Computed values

[HSEsol] SnPtS2Se2, nanosheet, +1.2% in-plane biaxial strain: calculated energy band gap = 1.76 eV
[r²SCAN+D4] Mg3SeTe2 (P3m1), -1% biaxial strain in the (0001) plane: calculated energy band gap = 2.51 eV
[PBE+D3(BJ)] hexagonal TaAsCl (No. 187), ordered, space group P-6m2, 33% unlike pairs: calculated energy band gap = 0.00 eV
[vdW-DF-C09] CsCl-type ruthenium monosilicide (No. 221), biaxially strained by +3% in the (110) plane: calculated energy band gap = 0.00 eV; vs experimental value: unstrained RuSi (P213): band gap = 0.26 eV (electrical transport)
[DFT (PBEsol)] monoclinic ordered In0.5Ga0.5Sb0.5As0.5 (No. 8): calculated energy band gap = 0.00 eV
[PBE0@PBE] orthorhombic ordered In0.25Al0.75P0.5As0.5 (No. 25), biaxially strained by +3% in the (010) plane: calculated energy band gap = 2.36 eV
[HSE06@PBE] monoclinic ordered Ge0.5Si0.5AsCl (No. 5), (001)-plane biaxial strain: +2.25%, cell clamped out of plane: calculated energy band gap = 1.56 eV
[B3LYP] wurtzite gallium arsenide (No. 186), +1.2% uniaxial strain parallel to [0001]: calculated energy band gap = 1.53 eV; vs experimental value: unstrained GaAs (zincblende, F-43m): band gap = 1.43 eV
[hybrid DFT (HSE06)] MnSiO3 (R-3), on the lattice of MnGeO3: calculated energy band gap = 4.56 eV
[DFT (PBEsol)] rhombohedral ordered Sc0.5In0.25Al0.25N (No. 166), +1% uniaxial strain parallel to [0001]: calculated energy band gap = 1.30 eV
[DFT (PBEsol)] L12 LaPb3 (No. 221), (001)-plane biaxial strain: +2%, cell clamped out of plane: calculated energy band gap = 0.00 eV; vs experimental value: unstrained LaPb3 (Pm-3m): band gap = 0 eV (a metal, no gap)
[DFT (r2SCAN)] cuprite (cuprous oxide), biaxially strained by +3% in the (111) plane: calculated energy band gap = 0.63 eV; vs experimental value: unstrained Cu2O (Pn-3m): band gap = 2.1 eV (298 K)